First-principles data

1. CuAgIn5Sn [P4mm]: GGA-PBEsol (remark: doubtful) electronic DOS in a window of about ±0.2 eV centered on the Fermi energy 0.348 states/eV per atom
2. Mn3RhN [Pm-3m], +3.6% biaxial (001) strain at constant perpendicular cell length: GGA-PBE (remark: doubtful) electronic DOS in a window of about ±0.2 eV centered on the Fermi energy 1.446 states/eV per atom
3. WTiC2 [R-3m]: LAK electronic DOS in a window of about ±0.2 eV centered on the Fermi energy 0.274 states/eV per atom, Fermi velocity averaged over the Fermi surface 6.655 10⁵ m/s
4. GeSi3C3Sn [P3m1]: GGA-PBEsol electronic DOS in a window of about ±0.2 eV centered on the Fermi energy 0.149 states/eV per atom
5. TaTi3Si4 [Pmmm], +1.2% biaxial strain parallel to (100): GGA-PBEsol electronic DOS in a window of about ±0.2 eV centered on the Fermi energy 0.562 states/eV per atom
6. Pd6GeSi2 [P-62m], uniaxial [11-20] strain of +1%: DFT-LDA electronic DOS in a window of about ±0.2 eV centered on the Fermi energy 0.229 states/eV per atom
7. TiTaSi4 [Amm2], +0.75% biaxial strain in the (001) plane: GGA-PBE electronic DOS in a window of about ±0.2 eV centered on the Fermi energy 0.434 states/eV per atom
8. PdCo3 [Cmmm]: PW91 electronic DOS in a window of about ±0.2 eV centered on the Fermi energy 1.165 states/eV per atom, Fermi velocity averaged over the Fermi surface 2.866 10⁵ m/s, spin polarization ratio near the Fermi energy -75.91 %, largest atomic spin magnetic moment 1.780 μB
9. fluorite-type PtGa2 [Fm-3m]: GGA-PBE electronic DOS in a window of about ±0.2 eV centered on the Fermi energy 0.415 states/eV per atom, Fermi velocity averaged over the Fermi surface 9.872 10⁵ m/s, polycrystalline shear modulus in the Voigt-Reuss-Hill approximation 22.23 GPa, aggregate Young's modulus Y (VRH) 62.56 GPa, C11 133.7 GPa, C12 101.2 GPa
10. CoPd [C2/m]: GGA-PBE electronic DOS in a window of about ±0.2 eV centered on the Fermi energy 1.176 states/eV per atom, Fermi velocity averaged over the Fermi surface 2.657 10⁵ m/s, spin polarization ratio near the Fermi energy -78.05 %, largest atomic spin magnetic moment 1.968 μB; vs experiment: Co0.5Pd0.5 (alloy, Fm-3m): ordered moment = 1.97 μB (for Co, magnetic diffuse neutron scattering)
11. MoW3 [P2/m], on the lattice of TaW3: GGA-PBE electronic DOS in a window of about ±0.2 eV centered on the Fermi energy 0.492 states/eV per atom, Fermi velocity averaged over the Fermi surface 7.079 10⁵ m/s
12. RuNiGe [P6_3/mmc]: GGA-PBE electronic DOS in a window of about ±0.2 eV centered on the Fermi energy 0.890 states/eV per atom
13. Zr2TiN [P63/mmc]: r²SCAN electronic DOS in a window of about ±0.2 eV centered on the Fermi energy 0.730 states/eV per atom
14. PtCo3Ge2Si2 [Pm], at 3 GPa: GGA-PBEsol (remark: doubtful: the average over energy may be far from the value at the Fermi level itself, and can even change the other way) electronic DOS in a window of about ±0.2 eV centered on the Fermi energy 0.393 states/eV per atom
15. RhHgPb4 [I422], uniaxial [100] strain of +0.75%: GGA-PBE electronic DOS in a window of about ±0.2 eV centered on the Fermi energy 0.594 states/eV per atom, energy relative to the unstrained structure 0.155 meV per atom, σ (uniaxial, tension positive) 0.291 GPa
16. SbBAs2 [P-3m1]: rev-vdW-DF2 electronic DOS in a window of about ±0.2 eV centered on the Fermi energy 0.365 states/eV per atom
17. Bi2RuAlO6 [P4/mmm]: LAK electronic DOS in a window of about ±0.2 eV centered on the Fermi energy 0.277 states/eV per atom
18. TaSnPtS6 [P3m1], at 2 GPa: r²SCAN electronic DOS in a window of about ±0.2 eV centered on the Fermi energy 0.222 states/eV per atom
19. VPF [Cmmm]: GGA-PBEsol (remark: not the ground state) electronic DOS in a window of about ±0.2 eV centered on the Fermi energy 0.543 states/eV per atom, spin polarization ratio near the Fermi energy 60.06 %, largest atomic spin magnetic moment 1.592 μB
20. YAg4In [F-43m], -1.5% biaxial strain parallel to (001): r²SCAN (remark: doubtful) electronic DOS in a window of about ±0.2 eV centered on the Fermi energy 0.063 states/eV per atom
21. Ga3Li [Pm-3m]: r²SCAN electronic DOS in a window of about ±0.2 eV centered on the Fermi energy 0.314 states/eV per atom
22. L10 NiFe [P4/mmm]: GGA-PBEsol electronic DOS in a window of about ±0.2 eV centered on the Fermi energy 0.612 states/eV per atom, Fermi velocity averaged over the Fermi surface 4.768 10⁵ m/s, spin polarization ratio near the Fermi energy -41.63 %, largest atomic spin magnetic moment 2.630 μB, polarization-averaged intraband plasma energy 6.519 eV, ħω_p,ab 6.587 eV; vs experiment: Fe0.5Ni0.5 (alloy, Fm-3m): ordered moment = 2.54 μB (single crystal, for Fe, 300 K, disordered, neutron scattering)
23. AlCu [P-6m2]: r²SCAN electronic DOS in a window of about ±0.2 eV centered on the Fermi energy 0.216 states/eV per atom, Fermi velocity averaged over the Fermi surface 8.755 10⁵ m/s
24. HfNb2TiC4 [C2/m], -1.5% biaxial strain in the (100) plane: r2SCAN+rVV10 electronic DOS in a window of about ±0.2 eV centered on the Fermi energy 0.309 states/eV per atom